First-principles data

CsCl-type CsH; r2SCAN meta-GGA; electronic permittivity by r2SCAN 3.36
TiN on 2.1 nm HfO2 and 0.5 nm SiO2, cap plane with 1 Y, oxygen plane with 3 N, contact plane with 4 Hf; DFT (PBE); work of separation 7.98 J/m²
cubic perovskite YPd3B, (1 1 1) surface plane; r2SCAN+rVV10; surface energy 1.6 J/m²
tetragonal WO3 (tungsten oxide) [I-42d]; r2SCAN+rVV10; density 5.75 g/cm³; energy above competing phases 47 meV/atom; cohesive energy 6.52 eV/atom [experiment: WO3 (P21/c): density = 7.16 g/cm³, cohesive energy = 2439.8 kJ/mol (atomisation enthalpy at 298 K)]
tetragonal U-In compound UIn3 [I4/mmm]; r2SCAN meta-GGA; volume 26 Å³ per atom [experiment: UIn3 (Pm-3m): volume = 24.35 Å³/atom (diffraction)]
antifluorite Na2O; derived from HSE06, and from the study of self-trapping (r2SCAN, with the carrier's self-interaction removed); calculated band gap less the depth of the self-trapped hole's level 2.29 eV
hexagonal ErTa3S6 (erbium tantalum sulfide) [P6322]; HSE06 hybrid DFT (remark: 4f levels left out); calculated least direct gap 1.54 eV
tetragonal ThHfSi (thorium hafnium silicide) [I4/mmm]; r2SCAN meta-GGA (remark: the magnetic order is undecided); net magnetic moment 0.1 μB per atom